Computed values

Task: estimate the r²SCAN+SOC result for the (100) surface of Hf2Ti3Ge4 in P21/c (12.9 Å film) (remark: doubtful: it includes the strain energy of another functional's geometry).
Answer: surface energy 1.7 J/m2

Task: estimate the DFT (PBEsol) result for In substituting for Ge in WGe2 in I4/mmm (1 in 18).
Answer: density of states within about 0.4 eV of the Fermi level 0.288 states/eV per atom

Q: What does DFT (PBEsol) give for the (10$\bar{1}$1) face of calcium tin oxide (CaSnO$_3$) in R$\bar{3}$, rhombohedral (18.2 Å slab)?
A: The ionization potential is 5.1 eV.
Measurements on CaSnO3 (Pnma) find an ionisation energy of 8.305 eV (film, 12 nm, in situ UPS).

Q: What does vdW-DF2 give for Zr substituting for Y in Y2RuFe3 in P63/mmc (1 in 12)?
A: The density of states within about 0.4 eV of the Fermi level is 1.127 states/eV per atom, the spin polarisation near the Fermi level is -19.20 %, the net spin moment of the cell is 23.14 μB and the largest spin moment on one atom is 1.561 μB.

Task: estimate the DFT (PBEsol) result for the (001) face of W$_4$Mo$_3$ intermetallic in C2/m, monoclinic (15.6 Å slab).
Answer: density of states within about 0.2 eV of the Fermi level 0.723 states/eV per atom

Task: estimate the HSE06 hybrid DFT result for the rubidium molybdenum bromide RbMoBr$_6$ in R$\bar{3}$m, rhombohedral.
Answer: largest spin moment on one atom 0.942 μB

Q: What does HSE06 hybrid DFT give for the copper gallium telluride CuGa$_2$Te$_4$ in I$\bar{4}$2m, tetragonal (remark: doubtful: it includes the strain energy of another functional's geometry)?
A: The formation energy is -0.3 eV/atom.

Q: What does DFT-LDA give for a neutral Ag-on-Sb antisite in AgSbO3 in C2/m (30-atom cell, from the pure elements) (remark: doubtful: it includes the strain energy of another functional's geometry)?
A: The formation energy is 5.1 eV.

Task: estimate the SevenNet-0 (machine-learned potential) result for Rh$_2$CoRu$_5$Ni$_4$ intermetallic in Cm, monoclinic.
Answer: volume 13 Å³/atom

Task: estimate the r²SCAN-L result for a Si substitutional on Al (site 2 of 7) in MoAl$_4$ intermetallic in P1, triclinic (substituted fraction x = 1/24) (remark: doubtful: it includes the strain energy of another functional's geometry).
Answer: substitution energy 0.2 eV

Q: What does HSE06 hybrid DFT give for an As substitutional on S in magnesium cadmium mercury sulfide MgCd$_2$HgS$_4$ in I$\bar{4}$2m, tetragonal (substituted fraction x = 1/16) (remark: doubtful: the run may have ended in a false, metastable or unconverged electronic or spin state)?
A: The calculated widest gap near the Fermi level is 0.980 eV and the calculated gap between filled and empty levels is 0.000 eV.

Q: What does HSE06 hybrid DFT give for NaCu$_3$ZrTeSeS$_2$ in Cm, monoclinic?
A: The elastic Debye temperature is 239.3 K.

Task: estimate the HISS+SOC result for the (101) surface of PtAl4Ge in P4/mmm (6.9 Å film).
Answer: calculated band gap 0.0 eV

Q: What does r²SCAN+SOC give for a Br substitutional on Se in calcium lanthanum selenide CaLaSe$_2$ in I4$_1$/amd, tetragonal (substituted fraction x = 1/16)?
A: The density of states within about 0.4 eV of the Fermi level is 0.408 states/eV per atom.

Task: estimate the PET-OMat-S (machine-learned potential) result for the (11$\bar{2}$0) face of Ru$_4$RhNi intermetallic in P3m1, trigonal (6.7 Å slab).
Answer: surface energy 2.9 J/m2

Task: estimate the MS1 result for the (110) face of barium strontium magnesium arsenide BaSrMgAs$_2$ in Cmc2$_1$, orthorhombic (13.1 Å slab).
Answer: ionization potential 2.8 eV

Q: What does DFT-LDA give for Be$_2$ZnCd$_2$SSe$_4$ in Cm, monoclinic?
A: The electron effective mass is 0.14 m_e.

Q: What does DFT (PBEsol) give for a thin (10$\bar{1}$0)-oriented layer of lithium lanthanum silver phosphide LiLaAg$_2$P$_2$ (about 15 Å thick, orientation given in the ordered crystal's axes, with gold in place of the outermost silver)?
A: The electron affinity is 3.4 eV.

Task: estimate the PET-MAD-S 1.6 (machine-learned potential) result for the (101) CaRhAsF surface in P4/nmm, tetragonal (10.8 Å slab).
Answer: surface energy 0.9 J/m2

Q: What does HSE06 hybrid DFT give for the hafnium vanadium antimonide Hf$_6$VSb$_2$ in P31m, trigonal?
A: The density of states within about 0.4 eV of the Fermi level is 0.576 states/eV per atom.

Q: What does WC give for the (110) face of TaMo$_2$ intermetallic in P4/mmm, tetragonal (4.5 Å slab)?
A: The work function is 4.3 eV.

Q: What does DFT (PBEsol) give for Hf3Sc3Au8 in Amm2?
A: The volume is 19 Å³/atom.

Task: estimate the PET-MAD-S 1.6 (machine-learned potential) result for the (001) H$_2$InPO$_5$ surface in P$\bar{1}$, triclinic (13.0 Å slab).
Answer: surface energy 0.4 J/m2

Task: estimate the r2SCAN meta-GGA result for the (100) face of Ag$_4$Al$_5$ intermetallic in P$\bar{1}$, triclinic (12.1 Å slab) (remark: doubtful).
Answer: density of states within about 0.2 eV of the Fermi level 0.348 states/eV per atom